Simulation summary

PbSnTeSe in Pmm2, uniaxially strained by -1% along [100] / GGA-PBEsol / volume: 30.0 Å³ per atom
Cu10AlIn in P-62m / vdW-DF-cx / volume: 12.2 Å³ per atom
Ga8P4As3Sb in P3m1, uniaxially strained by -1% along [11-20] / optPBE-vdW / volume: 23.1 Å³ per atom
Ca2CoPtN in P4/mmm / r²SCAN / volume: 17.2 Å³ per atom
NaMg2AlSeS3 in Cm, (010) plane strained biaxially by +1% / GGA-PBEsol / volume: 23.5 Å³ per atom
Ag2VCl5Br in I4mm / GGA-PBEsol / volume: 28.8 Å³ per atom
HfFeNi6 in P4/mmm / GGA-PBEsol / volume: 11.5 Å³ per atom
Mn3Co in P63/mmc, under 2 GPa / r²SCAN / volume: 10.2 Å³ per atom
CoNi in Pmma / GGA-PBEsol / volume: 10.4 Å³ per atom
HfNbF6 in Fm-3m, (111) plane strained biaxially by +0.5% / CHGNet 0.3.0 (machine-learned potential) / volume: 19.1 Å³ per atom
Mg4HfTiO8 in P-1 / GGA-PBEsol / volume: 12.1 Å³ per atom
Al4GaN4As in I-4m2, uniaxially strained by +1.5% along [001] / GGA-PBEsol / volume: 12.6 Å³ per atom
BaRu2SiP in I4mm / HSE / volume: 19.8 Å³ per atom
W4IrRhAl6 in P-3m1 / r²SCAN / volume: 14.3 Å³ per atom
Hg2Mn6S7Se in P3m1 / r²SCAN (remark: not the ground state) / volume: 23.7 Å³ per atom
NbCr6Ge6 in P6/mmm / SOGGA / volume: 13.2 Å³ per atom
Pd2B in P63/mmc / MACE-MPA-0 (machine-learned potential) / volume: 12.9 Å³ per atom [observed: Pd2B (Pnnm): volume = 12.47 Å³/atom (diffraction)]
copper(II) molybdate (CuMoO4) in Cmcm / GGA-PBEsol / volume: 12.6 Å³ per atom [observed: CuMoO4 (P-1): volume = 11.13 Å³/atom (diffraction)]
calcium telluride (CaTe) in Pm-3m, under 1.5 GPa / MS-B86bl / volume: 29.8 Å³ per atom [observed: CaTe (Fm-3m) at ambient pressure: volume = 31.93 Å³/atom (diffraction)]
Sc4Ag2TlAl in R-3m / GGA-PBEsol / volume: 20.2 Å³ per atom
B8 barium monoxide, (11-20) plane strained biaxially by -0.8% / CHGNet 0.3.0+D3(BJ) (machine-learned potential) / volume: 20.9 Å³ per atom
Ba2GaO4 in I4/mmm / SevenNet-l3i5 (machine-learned potential) / volume: 16.1 Å³ per atom
SrBa4O5 in C2/m / MACE-MPA-0 (machine-learned potential) / volume: 21.0 Å³ per atom
In7P4As3 in R3m, R3m-ordered, unlike-pair fraction 43% / r²SCAN / volume: 26.9 Å³ per atom